1. CuAl$_{7}$(110) (space group Fm$\bar{3}$m): r2SCAN work function 4.11 eV
2. Sr$_{2}$Mg$_{2}$Al$_{15}$(10$\bar{1}$1) (space group R$\bar{3}$m): r2SCAN work function 3.66 eV
3. ordered Sc$_{0.125}$Ga$_{0.875}$N(010) (space group Cm): r2SCAN surface energy 2.23 J/m2
4. NaTlO$_{2}$ (space group R$\bar{3}$m): r2SCAN net magnetic moment 0.00 μB/atom
5. TiV3 (space group P4/nmm): r2SCAN bulk modulus 123 GPa
6. MgZr3Co8 (space group R3m): r2SCAN net magnetic moment 0.74 μB/atom
7. Hf$_{4}$ON(11$\bar{1}$) (space group P2$_{1}$/c): r2SCAN surface energy 2.16 J/m2
8. HoGa2 (space group P6/mmm), (10-11) surface: RPBE adsorption energy of O by RPBE -1.68 eV, adsorption energy of CO by RPBE -0.66 eV, adsorption energy of O less that of CO by RPBE -1.02 eV
9. Sr$_{3}$(BO$_{3}$)$_{2}$ (space group R$\bar{3}$c): r²SCAN+rVV10 volume 13.3 Å³/atom; vs experimental value: volume = 13.48 Å³/atom (diffraction)
10. Ga$_{3}$BN$_{4}$ (space group Cm): an optimally tuned hybrid (PBE-based, with a spin-orbit correction) calculated excess of the least direct gap over the band gap, by the optimally tuned hybrid 0.00 eV
11. Ti$_{2}$Ta$_{3}$Mo$_{4}$(114) (space group I4/mmm): r2SCAN surface energy 2.72 J/m2
12. orthorhombic LaScO3 (space group Pnma), (001) surface: r2SCAN surface energy 1.31 J/m2
13. ZrGe$_{2}$(111) (space group Fddd): RPBE adsorption energy of N by RPBE -0.18 eV
14. SmAuGe (space group P63mc), (10-12) surface: RPBE adsorption energy of H by RPBE -0.50 eV
15. ZnAl2SiN4 (space group I-42m): r2SCAN density 4.09 g/cm³, energy above competing phases 8 meV/atom, cohesive energy 5.35 eV/atom
16. Cd$_{4}$BeS$_{5}$ (space group I$\bar{4}$), neutral Cd-site vacancy: r²SCAN+rVV10 change of the net moment by a vacancy 0.00 μB